Simulation summary

According to HSEsol, monoclinic Cu₇AuO₄ (P2/m) has a calculated Eg^dir of 1.772 eV. According to GGA-PBEsol, orthorhombic Ge₄Si (Imma) has a calculated Eg^dir of 0.360 eV. Experimentally, Si0.2Ge0.8 (hexagonal (lonsdaleite, 2H) random alloy, P63/mmc) has a band gap of 0.57 eV (nanostructure, 4 K, photoluminescence). At the WC level, monoclinic Ti₃SrBa₂O₉ (Pm) (+1.2% biaxial strain in the (001) plane) shows a calculated Eg^dir of 2.221 eV. At the HSE03 level, hexagonal Pb₆SSe₄Te (P6̄m2) shows a calculated Eg^dir of 1.203 eV. At the HSE06@PBE level, MgBeO2 (P3m1) (+1.5% uniaxial strain along [1-100], other dimensions held) shows a calculated Eg^dir of 6.195 eV. At the B3LYP level, orthorhombic GeSc₂Se₂Te₂ (Imm2) shows a calculated Eg^dir of 1.522 eV. At the PBE0 level, trigonal ZnCdSe₂ (P3m1) shows a calculated Eg^dir of 2.200 eV. As measured, ZnCdSe2 (alloy, F-43m) has a band gap of 2.1 eV (experimental value quoted from Adachi's 2009 compilation). At the mBJ level, CdSiP2 (I-42d) shows a calculated Eg^dir of 2.087 eV. As measured, CdSiP2 (I-42d) has a smallest direct gap of 2.75 eV (chalcopyrite, 300 K, A, B, C transitions unresolved, electroreflectance). At the B3PW91 level, trigonal In₂SSe₂ (P3m1) shows a calculated Eg^dir of 1.477 eV. According to PBEsol0, Pb2ZrTiO6 (Pmm2) has a calculated Eg^dir of 4.376 eV. At the GGA-PBE level, trigonal SnGaBaH (P3m1) (on the lattice of SrGaSnH) shows a calculated Eg^dir of 0.479 eV. At the GGA-PBE level, monoclinic Bi₄PO₄Cl (C2/m) (-1% biaxial strain in the (001) plane) shows a calculated Eg^dir of 0.411 eV. At the r²SCAN level, orthorhombic TaPb₂BiO₆ (Pmm2) shows a calculated Eg^dir of 2.021 eV. At the optB88-vdW level, wurtzite AlN (P63mc) shows a calculated Eg^dir of 4.233 eV. As measured, it has a band gap of 6.28 eV (wurtzite, 300 K). At the PBE+D3(BJ) level, orthorhombic Ge₃Si₃N₈ (Imm2) (+1.5% uniaxial strain along [100]) shows a calculated Eg^dir of 1.980 eV. According to LDA (VWN), YAlN2 (P4/mmm) (on the lattice of ScAlN2) (remark: doubtful: the gap is so narrow that the bands may be crossed or inverted) has a calculated Eg^dir of 0.199 eV.